DFT results

Q: What does PBEsol on HSE06 bands+SOC give for α-silver gallium oxide?
A: The electron mobility averaged over all directions at 300 K is 250.7 cm2/V·s, the electron mobility perpendicular to the c axis at 300 K is 197.2 cm2/V·s, the μ_e along c at 300 K is 357.6 cm2/V·s, the electron mobility parallel to the applied stress at 300 K is 197.2 cm2/V·s, the electron mobility μ_e at 300 K averaged over directions normal to the stress axis is 277.4 cm2/V·s and the hole mobility at 300 K averaged over x, y and z is 28.26 cm2/V·s.

Task: estimate the PBEsol on HSE06 bands+SOC result for GaInN₂ (space group Pmn2₁).
Answer: electron mobility averaged over all directions at 300 K 2703 cm2/V·s and hole mobility at 300 K averaged over x, y and z 75.59 cm2/V·s

Measurements on unstrained CdS (P63mc) find an electron mobility of 250 cm²/(V s) (295 K). Measurements on unstrained CdS (hexagonal, P63mc) find a hole mobility of 50 cm²/(V s) (300 K, highest reported).
Q: What does PBEsol on HSE06 bands+SOC give for greenockite (cadmium sulfide) (+1.5% biaxial strain in the (0001) plane)?
A: The electron mobility averaged over all directions at 300 K is 364.9 cm2/V·s, the mean μ_e in the strained plane at 300 K is 373.8 cm2/V·s, the μ_e at 300 K (⊥ strained plane) is 347.0 cm2/V·s, the hole mobility at 300 K averaged over x, y and z is 27.03 cm2/V·s, the 300 K average hole mobility in the plane of the applied strain is 20.45 cm2/V·s and the out-of-plane hole mobility at 300 K (normal to the strain plane) is 40.18 cm2/V·s.

Task: estimate the PBEsol on HSE06 bands+SOC result for O₂Sc₂Se (space group P3̄m1) (-1% uniaxial strain along [0001]).
Answer: electron mobility averaged over all directions at 300 K 58.50 cm2/V·s, electron mobility parallel to the applied stress at 300 K 48.17 cm2/V·s, electron mobility μ_e at 300 K averaged over directions normal to the stress axis 63.67 cm2/V·s, hole mobility at 300 K averaged over x, y and z 64.38 cm2/V·s, μ_p (∥ stress, 300 K) 12.22 cm2/V·s and mean hole mobility transverse to the applied stress at 300 K 90.46 cm2/V·s

Q: What does PBEsol on HSE06 bands+SOC give for AsHHgSr (space group P3m1)?
A: The electron mobility averaged over all directions at 300 K is 480.6 cm2/V·s, the electron mobility perpendicular to the c axis at 300 K is 590.9 cm2/V·s, the μ_e along c at 300 K is 259.9 cm2/V·s, the hole mobility at 300 K averaged over x, y and z is 105.4 cm2/V·s, the μ_h (⊥ c, 300 K) is 135.7 cm2/V·s and the mobility of holes in the c direction at 300 K is 44.75 cm2/V·s.

Q: What does PBEsol on HSE06 bands+SOC give for As₂CaZn₂ (space group P3̄m1)?
A: The electron mobility averaged over all directions at 300 K is 224.0 cm2/V·s, the electron mobility perpendicular to the c axis at 300 K is 314.0 cm2/V·s, the μ_e along c at 300 K is 43.91 cm2/V·s, the hole mobility at 300 K averaged over x, y and z is 264.2 cm2/V·s, the μ_h (⊥ c, 300 K) is 316.1 cm2/V·s and the mobility of holes in the c direction at 300 K is 160.2 cm2/V·s.

Task: estimate the PBEsol on HSE06 bands+SOC result for rhombohedral aluminum carbide (+0.75% biaxial strain in the (11-20) plane).
Answer: electron mobility averaged over all directions at 300 K 260.0 cm2/V·s, mean μ_e in the strained plane at 300 K 257.0 cm2/V·s, μ_e at 300 K (⊥ strained plane) 266.1 cm2/V·s, hole mobility at 300 K averaged over x, y and z 45.91 cm2/V·s, 300 K average hole mobility in the plane of the applied strain 16.41 cm2/V·s and out-of-plane hole mobility at 300 K (normal to the strain plane) 104.9 cm2/V·s

Task: estimate the PBEsol on HSE06 bands+SOC result for MgMoN2 (space group P63/mmc) (+2% biaxial strain in the (0001) plane).
Answer: electron mobility averaged over all directions at 300 K 160.7 cm2/V·s, mean μ_e in the strained plane at 300 K 241.0 cm2/V·s, μ_e at 300 K (⊥ strained plane) 0.094 cm2/V·s, hole mobility at 300 K averaged over x, y and z 471.3 cm2/V·s, 300 K average hole mobility in the plane of the applied strain 610.2 cm2/V·s and out-of-plane hole mobility at 300 K (normal to the strain plane) 193.4 cm2/V·s

Q: What does PBEsol on HSE06 bands+SOC give for Al₂GaN₄Sc (space group P3m1) (-0.5% uniaxial strain along [0001])?
A: The electron mobility averaged over all directions at 300 K is 44.72 cm2/V·s, the electron mobility parallel to the applied stress at 300 K is 0.169 cm2/V·s, the electron mobility μ_e at 300 K averaged over directions normal to the stress axis is 67.00 cm2/V·s, the hole mobility at 300 K averaged over x, y and z is 20.40 cm2/V·s, the μ_p (∥ stress, 300 K) is 0.085 cm2/V·s and the mean hole mobility transverse to the applied stress at 300 K is 30.56 cm2/V·s.

Task: estimate the PBEsol on HSE06 bands+SOC result for AlGaSTe (space group P3m1) (-0.8% biaxial strain in the (0001) plane).
Answer: electron mobility averaged over all directions at 300 K 40.48 cm2/V·s, mean μ_e in the strained plane at 300 K 40.09 cm2/V·s and μ_e at 300 K (⊥ strained plane) 41.27 cm2/V·s

Task: estimate the PBEsol on HSE06 bands+SOC result for CdMgSTe (space group R3m) (remark: doubtful).
Answer: electron mobility averaged over all directions at 300 K 350.0 cm2/V·s, electron mobility perpendicular to the c axis at 300 K 335.0 cm2/V·s, μ_e along c at 300 K 379.9 cm2/V·s, mean μ_e in the strained plane at 300 K 335.0 cm2/V·s, μ_e at 300 K (⊥ strained plane) 379.9 cm2/V·s and hole mobility at 300 K averaged over x, y and z 88.21 cm2/V·s

Task: estimate the PBEsol on HSE06 bands+SOC result for MgS₂SeZn₂ (space group I4̄m2).
Answer: electron mobility averaged over all directions at 300 K 377.2 cm2/V·s, electron mobility perpendicular to the c axis at 300 K 373.7 cm2/V·s, μ_e along c at 300 K 384.3 cm2/V·s, hole mobility at 300 K averaged over x, y and z 33.98 cm2/V·s, μ_h (⊥ c, 300 K) 40.77 cm2/V·s and mobility of holes in the c direction at 300 K 20.40 cm2/V·s

Task: estimate the PBEsol on HSE06 bands+SOC result for PtSiTi (space group F4̄3m) (at 6 GPa).
Answer: electron mobility averaged over all directions at 300 K 281.9 cm2/V·s and hole mobility at 300 K averaged over x, y and z 68.01 cm2/V·s

Task: estimate the PBEsol on HSE06 bands+SOC result for MgO₂Zn (space group Cmmm).
Answer: electron mobility averaged over all directions at 300 K 273.0 cm2/V·s, mean μ_e in the strained plane at 300 K 263.8 cm2/V·s and μ_e at 300 K (⊥ strained plane) 291.6 cm2/V·s

Task: estimate the PBEsol on HSE06 bands+SOC result for 2H-tungsten disulfide.
Answer: electron mobility averaged over all directions at 300 K 212.5 cm2/V·s, electron mobility perpendicular to the c axis at 300 K 212.8 cm2/V·s, μ_e along c at 300 K 211.9 cm2/V·s, mean μ_e in the strained plane at 300 K 212.8 cm2/V·s, μ_e at 300 K (⊥ strained plane) 211.9 cm2/V·s and hole mobility at 300 K averaged over x, y and z 874.2 cm2/V·s

Task: estimate the PBEsol on HSE06 bands+SOC result for GeSi₃ (space group Pmmn) (remark: doubtful).
Answer: electron mobility averaged over all directions at 300 K 725.0 cm2/V·s, mean μ_e in the strained plane at 300 K 716.1 cm2/V·s, μ_e at 300 K (⊥ strained plane) 742.9 cm2/V·s, hole mobility at 300 K averaged over x, y and z 1052 cm2/V·s, 300 K average hole mobility in the plane of the applied strain 1060 cm2/V·s and out-of-plane hole mobility at 300 K (normal to the strain plane) 1034 cm2/V·s

Q: What does PBEsol on HSE06 bands+SOC give for InPS₄ (space group I4̄)?
A: The electron mobility averaged over all directions at 300 K is 58.03 cm2/V·s, the electron mobility perpendicular to the c axis at 300 K is 63.19 cm2/V·s, the μ_e along c at 300 K is 47.70 cm2/V·s, the hole mobility at 300 K averaged over x, y and z is 19.43 cm2/V·s, the μ_h (⊥ c, 300 K) is 18.07 cm2/V·s and the mobility of holes in the c direction at 300 K is 22.18 cm2/V·s.

Q: What does PBEsol on HSE06 bands+SOC give for CaCd₂O₃ (space group P3̄m1)?
A: The electron mobility averaged over all directions at 300 K is 272.4 cm2/V·s, the electron mobility perpendicular to the c axis at 300 K is 276.1 cm2/V·s and the μ_e along c at 300 K is 265.0 cm2/V·s.

Q: What does PBEsol on HSE06 bands+SOC give for As₃Be₄K (space group P4/mmm)?
A: The electron mobility averaged over all directions at 300 K is 106.2 cm2/V·s, the electron mobility perpendicular to the c axis at 300 K is 134.6 cm2/V·s, the μ_e along c at 300 K is 49.24 cm2/V·s, the hole mobility at 300 K averaged over x, y and z is 75.28 cm2/V·s, the μ_h (⊥ c, 300 K) is 111.7 cm2/V·s and the mobility of holes in the c direction at 300 K is 2.365 cm2/V·s.

Task: estimate the PBEsol on HSE06 bands+SOC result for chalcopyrite silver gallium sulfide.
Answer: electron mobility averaged over all directions at 300 K 466.5 cm2/V·s, electron mobility perpendicular to the c axis at 300 K 466.1 cm2/V·s, μ_e along c at 300 K 467.2 cm2/V·s, hole mobility at 300 K averaged over x, y and z 34.46 cm2/V·s, μ_h (⊥ c, 300 K) 27.36 cm2/V·s and mobility of holes in the c direction at 300 K 48.66 cm2/V·s

Task: estimate the PBEsol on HSE06 bands+SOC result for AlIn₂N₃ (space group I4̄m2) (-0.75% biaxial strain in the (001) plane).
Answer: electron mobility averaged over all directions at 300 K 1543 cm2/V·s, mean μ_e in the strained plane at 300 K 1625 cm2/V·s, μ_e at 300 K (⊥ strained plane) 1380 cm2/V·s, hole mobility at 300 K averaged over x, y and z 77.32 cm2/V·s, 300 K average hole mobility in the plane of the applied strain 79.68 cm2/V·s and out-of-plane hole mobility at 300 K (normal to the strain plane) 72.62 cm2/V·s

Q: What does PBEsol on HSE06 bands+SOC give for B₃N₂P (space group I4̄m2) (at 3 GPa)?
A: The electron mobility averaged over all directions at 300 K is 518.0 cm2/V·s, the electron mobility perpendicular to the c axis at 300 K is 477.7 cm2/V·s, the μ_e along c at 300 K is 598.8 cm2/V·s, the hole mobility at 300 K averaged over x, y and z is 172.1 cm2/V·s, the μ_h (⊥ c, 300 K) is 214.2 cm2/V·s and the mobility of holes in the c direction at 300 K is 87.82 cm2/V·s.

Q: What does PBEsol on HSE06 bands+SOC give for Mg₂SeTe (space group P3m1) (-1.5% biaxial strain in the (0001) plane)?
A: The electron mobility averaged over all directions at 300 K is 313.2 cm2/V·s, the mean μ_e in the strained plane at 300 K is 306.4 cm2/V·s, the μ_e at 300 K (⊥ strained plane) is 326.9 cm2/V·s, the hole mobility at 300 K averaged over x, y and z is 38.64 cm2/V·s, the 300 K average hole mobility in the plane of the applied strain is 56.70 cm2/V·s and the out-of-plane hole mobility at 300 K (normal to the strain plane) is 2.516 cm2/V·s.

Task: estimate the PBEsol on HSE06 bands+SOC result for AlB2N3 (space group I-4m2) (+1.5% biaxial strain in the (110) plane).
Answer: electron mobility averaged over all directions at 300 K 640.4 cm2/V·s, mean μ_e in the strained plane at 300 K 749.5 cm2/V·s, μ_e at 300 K (⊥ strained plane) 422.4 cm2/V·s, hole mobility at 300 K averaged over x, y and z 123.7 cm2/V·s, 300 K average hole mobility in the plane of the applied strain 107.2 cm2/V·s and out-of-plane hole mobility at 300 K (normal to the strain plane) 156.9 cm2/V·s